First-principles data

formula & symmetry & system & theory & volume per atom [Å³/atom] & lab value \\
\hline
NTi & - & - & RPBE & 9.8 & volume = 9.51 Å³/atom (diffraction) \\
CN₂Nb₂W & #187 & - & MACE-MPA-0 (machine-learned potential) & 10.7 & - \\
BeS₂Zn & #115 & uniaxial strain ∥ [001]: -2.4% & MACE-MPA-0 (machine-learned potential) & 17.1 & - \\
AlB2-type B₂Zr & - & uniaxial strain ∥ [112̄0]: +0.8% & DFT-PBEsol & 10.1 & unstrained B2Zr (P6/mmm): volume = 10.18 Å³/atom (diffraction) \\
Al₂AsInP₂ & #156 & - & revPBE+D3(BJ) & 22.3 & - \\
MoNb & #123 & m/n superlattice, m = 3, n = 3 & vdW-DF2 & 17.9 & - \\
diamond cubic Si & Fd-3m & at 2 GPa & DFT-PBEsol & 19.6 & Si (Fd-3m) at ambient pressure: volume = 20.02 Å³/atom (298 K, diffraction) \\
TlBiSe2 & R-3m & - & PET-OMAD-S (machine-learned potential) & 28.6 & - \\
LaCo2B2 & I4/mmm & - & DFT (r2SCAN) & 13.2 & - \\
CN₂Ti₂V & #107 & - & PET-OMAD-S (machine-learned potential) & 9.2 & - \\
RuO2 & P42/mnm & at 3 GPa & optB88-vdW & 10.6 & RuO2 (P42/mnm) at ambient pressure: volume = 10.45 Å³/atom (diffraction) \\
body-centered cubic K & - & - & PET-OMAD-S (machine-learned potential) & 70.6 & volume = 72.23 Å³/atom (78 K, diffraction) \\
O₃PbTi & #99 & at a pressure of 8 GPa & MACE-MPA-0 (machine-learned potential) & 12.2 & O3PbTi (P4mm) at ambient pressure: volume = 12.62 Å³/atom (298 K, diffraction) \\
Mo & - & - & EAM (force field) & 15.6 & volume = 15.58 Å³/atom (diffraction) \\
MgO & - & (001) plane strained biaxially by +1.2% & PET-OMAD-S (machine-learned potential) & 9.5 & unstrained MgO (Fm-3m): volume = 9.31 Å³/atom (296 K, diffraction) \\
1T-LiTiS2 & P-3m1 & -0.8% biaxial strain in the (11-20) plane & DFT (r2SCAN) & 15.7 & unstrained LiTiS2 (P-3m1): volume = 16.03 Å³/atom (diffraction) \\
TeZn & - & - & r²SCAN+SOC & 28.6 & volume = 28.08 Å³/atom (diffraction) \\
SiSr & #63 & - & DFT (LDA) & 26.1 & volume = 27.64 Å³/atom (diffraction) \\
Al₂GaN₃ & #119 & - & DFT (r2SCAN) & 10.7 & - \\
CuAu-type In₀.₅Ga₀.₅P & - & (001) plane strained biaxially by -1% & AM05 & 22.5 & - \\
CdBeSeTe & P3m1 & - & PET-OMAD-S (machine-learned potential) & 24.9 & - \\
β1-AlCu₃ & #225 & - & MACE-MPA-0 (machine-learned potential) & 12.5 & - \\
tetragonal CsAuCl3 perovskite & I4/mmm & - & revPBE+D3(BJ) & 31.1 & volume = 30.49 Å³/atom (diffraction) \\
BGaP₂ & #160 & uniaxial strain ∥ [112̄0]: +4.5% & PET-MAD-S 1.6 (machine-learned potential) & 16.2 & - \\
half-Heusler LiMgN & - & - & PET-OMAD-S (machine-learned potential) & 10.2 & - \\
LiI & Fm-3m & - & DFT-PBEsol & 25.7 & volume = 27.00 Å³/atom (diffraction) \\
ordered Hg₀.₅Mg₀.₅S & #160 & - & DFT-PBEsol & 24.0 & - \\
SbAuPdSn & P3m1 & - & DFT-PBE & 22.8 & - \\
3R-CaGe₂ & - & - & AM05 & 23.7 & - \\
w-BN & P63mc & at 10 GPa & MACE-MPA-0 (machine-learned potential) & 5.7 & BN (F-43m) at ambient pressure: volume = 5.91 Å³/atom (diffraction) \\
YRu2Ge2 & I4/mmm & - & PET-OMAD-S (machine-learned potential) & 17.3 & volume = 17.56 Å³/atom (diffraction) \\
Pd & Fm-3m & +0.75% biaxial strain in the (001) plane & GFN1-xTB (tight binding) & 15.8 & unstrained Pd (Fm-3m): volume = 14.75 Å³/atom (diffraction) \\